Q: What does DFT (r2SCAN) give for delta-NiIn (Pm-3m)?
A: The formation energy is -0.1 eV per atom.
In experiments on NiIn (P6/mmm), the formation enthalpy is -47.3 kJ/mol (at 298 K).

Task: estimate the DFT (r2SCAN) result for WGeO4 (P2/c).
Answer: formation energy -1.9 eV per atom

Task: estimate the MACE-MPA-0 (machine-learned potential) result for NaLaTi2O6 (sodium lanthanum titanium oxide) (Pmm2).
Answer: formation energy -3.2 eV per atom

Q: What does DFT-PBEsol give for ordered TiPtGe0.5Si0.5 (Pmn2_1)?
A: The formation energy is -1.0 eV per atom.

Task: estimate the DFT-PBE result for delafossite AuAlO2 (R-3m).
Answer: formation energy -1.6 eV per atom

Task: estimate the DFT-PBEsol result for Zn4GeBr4 (P-43m).
Answer: formation energy -0.2 eV per atom

Q: What does PW91 give for WSe3 (tungsten selenide) (P4/nmm) (remark: doubtful: it includes the strain energy of another functional's geometry)?
A: The formation energy is 0.1 eV per atom.

Q: What does DFT-PBEsol give for HfSi3O8 (P3m1)?
A: The formation energy is -2.9 eV per atom.

Q: What does DFT (LDA) give for Sc2AgGeN4 (P-6m2) (remark: doubtful: it includes the strain energy of another functional's geometry)?
A: The formation energy is -0.8 eV per atom.

Task: estimate the MACE-MPA-0 (machine-learned potential) result for AlBN2 (P3m1) (remark: doubtful: it includes the strain energy of another functional's geometry).
Answer: formation energy -0.4 eV per atom

Q: What does PET-OMat-S (machine-learned potential) give for ordered Zr0.5Hf0.5N (P-6m2)?
A: The formation energy is -1.8 eV per atom.

Task: estimate the DFT-PBE result for Ag2Hf2O5 (silver hafnium oxide) (P4/mmm).
Answer: formation energy -2.1 eV per atom

Q: What does DFT (LDA) give for Ga2InN3 (gallium indium nitride) (P-3m1) (remark: doubtful: it includes the strain energy of another functional's geometry)?
A: The formation energy is -0.2 eV per atom.

Q: What does PET-OMat-S (machine-learned potential) give for TiN (titanium nitride) (P6_3/mmc)?
A: The formation energy is -1.7 eV per atom.
As measured, TiN (Fm-3m) has a formation enthalpy of -338.1 kJ/mol (298 K).

Task: estimate the PET-OMat-S (machine-learned potential) result for TaWC2 (tantalum tungsten carbide) (R-3m).
Answer: formation energy -0.2 eV per atom

Q: What does LAK give for ordered Hf0.5Zr0.5O2 (R-3m) (remark: doubtful: it includes the strain energy of another functional's geometry)?
A: The formation energy is -3.8 eV per atom.

Task: estimate the DFT (LDA) result for Mo2SSe2Te (P3m1) (P3m1 order with 27% unlike pairs) (remark: doubtful: it includes the strain energy of another functional's geometry).
Answer: formation energy -0.7 eV per atom

Task: estimate the PBE+D3(BJ) result for NbSn2S5Se (P3m1).
Answer: formation energy -0.6 eV per atom

Task: estimate the SCAN result for BaCO3 (R32) (remark: doubtful: it includes the strain energy of another functional's geometry).
Answer: formation energy -2.4 eV per atom
Measurements on BaCO3 (witherite, Pnma) find a formation enthalpy of -1216.3 kJ/mol (298 K).

Task: estimate the DFT-PBE result for ordered CoGe0.25Si0.75 (P2_1) (remark: doubtful: it includes the strain energy of another functional's geometry).
Answer: formation energy -0.4 eV per atom

Task: estimate the DFT (r2SCAN) result for Sn6S5Se (P2/m).
Answer: formation energy -0.4 eV per atom

Task: estimate the r2SCAN+rVV10 result for TiTaGeSi3 (C222).
Answer: formation energy -0.5 eV per atom

Q: What does revPBE give for CoPt2Si6 (I4/mmm)?
A: The formation energy is -0.4 eV per atom.

Q: What does MACE-MPA-0 (machine-learned potential) give for ordered GaSe0.5S0.5 (R3m) (remark: doubtful: it includes the strain energy of another functional's geometry)?
A: The formation energy is -0.6 eV per atom.